Calculated properties

Task: estimate the EAM (force field) result for hexagonal CoAgCu2 intermetallic (P-6m2).
Answer: K0 121 GPa

Task: estimate the DFT-PBEsol result for LaYTaNbO8 (C2).
Answer: atomic volume 12.8 Å^3/atom

Q: What does DFT-r2SCAN give for monoclinic STeW (C2/m)?
A: The reciprocal of the direction-averaged inverse hole effective mass is 0.987 m_0.

Q: What does DFT (LDA) give for a neutral Zn-on-Cd antisite (Zn_Cd) (site 1 of 3) in monoclinic zinc cadmium sulfide (ZnCd3S4) (Cm) (relative to the pure elements, supercell of 32 atoms)?
A: The ΔEf is -0.47 eV.

Q: What does rev-vdW-DF2 give for 2H-WS2 (P63/mmc)?
A: The cell parameter a is 3.170 angstrom and the unit cell dimension c is 12.39 angstrom.
In experiments on WS2 (P63/mmc), a = 3.159 Å (synchrotron powder XRD).

Q: What does MS2 give for rhombohedral platinum telluride (PtTe) (R-3m) (with +1% equibiaxial strain applied parallel to (0001))?
A: The average DOS within approximately ±0.4 eV of the Fermi level is 0.437 states/eV per atom.

Task: estimate the DFT-PBEsol result for B at the Si position (B_Si) in orthorhombic Ge7Si (Amm2) (1/4 substitution).
Answer: cell parameter a 3.961 angstrom, lattice parameter b 7.929 angstrom, unit cell dimension c 11.18 angstrom, mean distance between the dopant and its 4 nearest neighbours 2.139 angstrom and volume change per atom -2.711 %

Q: What does DFT-r2SCAN give for monoclinic S6Se2Sn3Zr (C2/m) (remark: doubtful: it includes the strain energy of another functional's geometry)?
A: The formation energy from the elements is -0.73 eV atom⁻¹.

Q: What does HSE06@PBE give for Sb at the Cd position (Sb_Cd) in rhombohedral cadmium chloride (CdCl2) (R-3m) (25% Sb substitution)?
A: The computed largest gap near EF is 1.811 eV, the computed occupied-unoccupied gap is 1.419 eV, the M_tot per cell is 1 μB and the highest spin moment of any atom is 0.346 μB.
Measurements on undoped CdCl2 (R-3m) find a band gap of 6.4 eV (single crystal, near-normal-incidence reflectance).

Q: What does DFT-r2SCAN give for a sheet of PbSnO2 (P4mm) (1 layer) (remark: doubtful: it includes the strain energy of another functional's geometry)?
A: The formation energy from the elements is -1.25 eV atom⁻¹.

Q: What does MACE-MPA-0 (machine-learned potential) give for Fe3PtPdNi (Amm2)?
A: The atomic volume is 13.3 Å^3/atom.

Q: What does DFT-PBEsol give for I at the S position (I_S) (site 1 of 2) in tetragonal S4TeZn5 (I-4m2) (25% I substitution) (remark: doubtful)?
A: The M_tot per cell is 0.102 μB and the highest spin moment of any atom is 0.027 μB.

Task: estimate the PBE+D3(BJ) result for a sheet of Zr3TiSe8 (Pmm2) (1 layer) (remark: doubtful).
Answer: CBM depth below vacuum 5.37 eV

Q: What does SevenNet-l3i5 (machine-learned potential) give for neutral B in an interstitial position (B_i) in hexagonal tungsten vanadium nitride (WVN2) (P6_3/mmc) (relative to the pure elements, supercell of 32 atoms)?
A: The ΔEf is 2.59 eV.

Task: estimate the r2SCAN+rVV10 result for Br at the I position (Br_I) in orthorhombic ISSb (Pnma) (1/8 substitution).
Answer: computed largest gap near EF 1.808 eV and computed occupied-unoccupied gap 1.808 eV
In the lab, undoped ISSb (paraelectric, Pnma) shows an optical gap of 1.95 eV (300 K, optical absorption edge).

Q: What does DFT-PBE give for monoclinic C2Hf2NZr (C2)?
A: The average DOS within approximately ±0.4 eV of the Fermi level is 0.198 states/eV per atom and the mixing energy relative to ZrHf2N3 and ZrHf2C3 in the Immm structure is -61.74 meV atom⁻¹.

Task: estimate the DFT-PBEsol result for the (11-20) surface plane of trigonal SSeTe2Zn4 (P3m1) (4.1 Å thick).
Answer: mean NN distance 2.389 angstrom, z_max − z_min of the slab's atomic positions 2.803 angstrom and minimum atomic pair distance r_min 2.241 angstrom

Task: estimate the WC result for tetragonal strontium zirconium ruthenium oxide (Sr2ZrRuO6) (I4/m).
Answer: magnetic moment 0.20 μ_B/atom

Task: estimate the DFT (LDA) result for a (0001)-oriented film of Au2InGa2 intermetallic (thickness t ≈ 13 Å (ordered-cell indices)).
Answer: average DOS within approximately ±0.2 eV of the Fermi level 0.355 states/eV per atom

Q: What does DFT-PBEsol give for the (100) surface of Fe4Co (C2/m) (3.5 Å film) (remark: doubtful)?
A: The workfunction is 4.74 eV.

Q: What does PET-MAD-S 1.6 (machine-learned potential) give for a neutral vacancy on the Tl sublattice (V_Tl) in tetragonal palladium thallium arsenide (Pd5TlAs) (P4/mmm) (relative to the pure elements, supercell of 28 atoms)?
A: The ΔEf is 2.46 eV.

Task: estimate the DFT-r2SCAN result for the (001) surface plane of B1 ClK (9.4 Å thick) (remark: doubtful: it includes the strain energy of another functional's geometry).
Answer: surface energy per unit area 0.15 J m⁻²
Experimentally, the (001) surface of ClK (Fm-3m) has a surface energy of 0.11 J/m² (single crystal, (001) face, 298 K, in air, cleavage).

Q: What does PET-MAD-S 1.6 (machine-learned potential) give for ScTlSe2 (R-3m)?
A: The formation energy from the elements is -1.48 eV atom⁻¹.

Task: estimate the MACE-MPA-0 (machine-learned potential) result for Na4Mg4SbP3 (Cm).
Answer: formation energy from the elements -0.41 eV atom⁻¹